[hybrid DFT (HSE06)] O5 V2 [C2/m]: calculated Eg^dir = 4.14 eV, density = 3.01 g cm⁻³, energy above the convex hull of competing phases = 39 meV/atom; vs experiment: O5 V2 (Pmmn): smallest direct gap 2.3 eV (powder, diffuse reflectance), density 3.357 g/cm³